Calculated properties

## GaTeSiAs (P3m1)
GAM results
direction-averaged hole mass m_h (harmonic mean): 0.248 m_e

## Ni5Cu6 (C2/m), (100) facet, 12.2 Å thick layer
r²SCAN results
electron work function: 4.6 eV

## Zr6VGa2 (P-62m), (10-10) facet, 19.6 Å thick layer
r²SCAN results
surface energy: 1.8 J/m²

## LaZrPd2Sb2 (P-3m1), (11-20) facet, 9.1 Å thick layer
r2SCAN+SOC results
surface energy: 1.1 J/m²

## Sr2MgAg (Fm-3m)
rMS-RPBEl results
D(E) averaged from about 0.4 eV below to about 0.4 eV above E_F: 0.825 states/eV per atom

## HfTi3MoIr3 (C2/c)
MACE-MPA-0 (machine-learned potential) results
volume per atom: 16 Å³/atom

## Ti6Bi2N (P-3m1), (0001) facet, 4.8 Å thick layer
r2SCAN+rVV10+SOC results
surface energy: 1.7 J/m²

## Zr6PdSe2, (10-10) film, around 13 Å in thickness, indices relative to the ordered structure's axes, outermost Zr exchanged for Sn
GGA-PBEsol results
mean nearest-neighbor separation: 2.704 Å
separation of the outermost nuclei along the surface normal: 11.79 Å
nearest-neighbour distance from a substitution site to the rest of the slab: 2.857 Å

## Zn5S2SeTe2 (R3m), neutral vacant Zn site (next to 3 S and 1 Se), relative to the pure elements, supercell of 40 atoms
MS-PBEl results
remark: doubtful: it includes the strain energy of another functional's geometry
defect formation enthalpy ΔH_f: 2.8 eV

## Ti2Ni3Si4 (P-3m1), Ta substituting for Ti, 1 in 8
GGA-PBEsol results
D(E) averaged from about 0.4 eV below to about 0.4 eV above E_F: 0.419 states/eV per atom

## AuCu5 (Cmmm), (100) surface, 9.2 Å film
rMS-RPBEl results
remark: doubtful: the k-mesh, or the interpolation on it, may be too coarse
electron work function: 4.4 eV

## PtTe2 (P63mc), sheet, N = 3 layers
r2SCAN+rVV10 results
remark: doubtful
electron work function: 4.4 eV
observed: PtTe2 (1T, P-3m1): work function = 4.65 eV (single crystal, (001) face, ultraviolet photoelectron spectroscopy)

## Al2PBi (I-42d)
MS0 results
calculated largest energy gap near the Fermi level: 1.320 eV
calculated HOMO-LUMO gap: 1.320 eV

## ordered In0.75Al0.25As (Amm2)
PET-OMAD-S (machine-learned potential) results
formation energy from the elements: -0.2 eV/atom

## Ti4Ru5Si (P4/mmm), neutral vacant Ru site (site 1 of 3), periodic cell with 40 atoms
rVV10 results
D(E) averaged from about 0.4 eV below to about 0.4 eV above E_F: 0.360 states/eV per atom

## zircon-type ScAsO4 (I41/amd), (110) surface, 4.8 Å film
r²SCAN results
surface energy: 1.0 J/m²